Computed values

According to DFT (r2SCAN), Sc3As2Te (I4/mmm) has an ωp (E ∥ a) of 4.0 eV and a plasma frequency ωp along c of 3.7 eV.
At the DFT (r2SCAN) level, LaPd6Si4 (P-6m2) shows an ωp (E ∥ a) of 3.3 eV and a plasma frequency ωp along c of 4.4 eV.
At the DFT (r2SCAN) level, tetragonal HfTe4 (P4/mcc) shows an ωp (E ∥ a) of 1.9 eV and a plasma frequency ωp along c of 1.2 eV.
At the DFT (r2SCAN) level, Ni3In2S2 shandite shows a plasma frequency of 3.2 eV, a Fermi velocity vF (rms) of 0.40 ×10⁶ m/s, an Allen–Dynes logarithmically averaged phonon energy of 17 meV, a coupling-weighted RMS phonon energy of 24 meV, a product λ⟨ω²⟩ of electron-phonon coupling strength and mean-square phonon energy of 150 meV² and an energy below which phonons contribute 50% of the EPC constant λ of 16 meV.
At the DFT (r2SCAN) level, hexagonal Mg2Zr3Pd3 (P6_3/mcm) shows a plasma frequency of 2.9 eV, a Fermi velocity vF (rms) of 0.23 ×10⁶ m/s, an Allen–Dynes logarithmically averaged phonon energy of 12 meV, a coupling-weighted RMS phonon energy of 14 meV, a product λ⟨ω²⟩ of electron-phonon coupling strength and mean-square phonon energy of 200 meV² and an energy below which phonons contribute 50% of the EPC constant λ of 14 meV.
According to DFT (r2SCAN), CsCl-type LuHg (Pm-3m) has a plasma frequency of 5.5 eV, a Fermi velocity vF (rms) of 0.73 ×10⁶ m/s, a D(EF) including both spins of 0.52 per eV per atom, an electron–phonon coupling constant λ of 0.43, an electron–phonon transport coupling constant λtr of 0.52 and an energy below which phonons contribute 50% of the transport coupling constant λtr of 6.7 meV.
At the DFT (r2SCAN) level, delta′-NbN (P63/mmc) shows a plasma frequency of 3.1 eV, a Fermi velocity vF (rms) of 0.48 ×10⁶ m/s, an Allen–Dynes logarithmically averaged phonon energy of 32 meV, a coupling-weighted RMS phonon energy of 42 meV, a product λ⟨ω²⟩ of electron-phonon coupling strength and mean-square phonon energy of 310 meV² and an energy below which phonons contribute 50% of the EPC constant λ of 30 meV. Experiment gives NbN (Fm-3m) a plasma energy of 9.15 eV (film, Drude-Lorentz fit to a published dielectric function).
At the PBEsol + spin-orbit coupling level, orthorhombic SrMg2Pt (Cmcm) shows a plasma frequency of 3.7 eV, a Fermi velocity vF (rms) of 0.50 ×10⁶ m/s, a D(EF) including both spins of 0.52 per eV per atom, an electron–phonon coupling constant λ of 0.25, an electron–phonon transport coupling constant λtr of 0.25 and an energy below which phonons contribute 50% of the transport coupling constant λtr of 11 meV.
According to DFT (r2SCAN), ZrAl3-type Pd3In (I4/mmm) has a plasma frequency of 3.2 eV, a Fermi velocity vF (rms) of 0.64 ×10⁶ m/s, an Allen–Dynes logarithmically averaged phonon energy of 12 meV, a coupling-weighted RMS phonon energy of 14 meV, a product λ⟨ω²⟩ of electron-phonon coupling strength and mean-square phonon energy of 16 meV² and an energy below which phonons contribute 50% of the EPC constant λ of 13 meV.
At the DFT (PBEsol) level, orthorhombic ZrTi4N6 (Cmcm) shows a plasma frequency of 3.2 eV, a Fermi velocity vF (rms) of 0.33 ×10⁶ m/s, a D(EF) including both spins of 0.36 per eV per atom, an electron–phonon coupling constant λ of 0.79, an electron–phonon transport coupling constant λtr of 0.87 and an energy below which phonons contribute 50% of the transport coupling constant λtr of 34 meV.
According to PBEsol + spin-orbit coupling, ScZr3Sn2C2 (P3m1) has an ωp (E ∥ a) of 4.5 eV and a plasma frequency ωp along c of 2.7 eV.
At the DFT (r2SCAN) level, SrRh2P2 (I4/mmm) shows a plasma frequency of 4.3 eV, a Fermi velocity vF (rms) of 0.49 ×10⁶ m/s, a D(EF) including both spins of 0.56 per eV per atom, an electron–phonon coupling constant λ of 0.59, an electron–phonon transport coupling constant λtr of 0.64 and an energy below which phonons contribute 50% of the transport coupling constant λtr of 15 meV.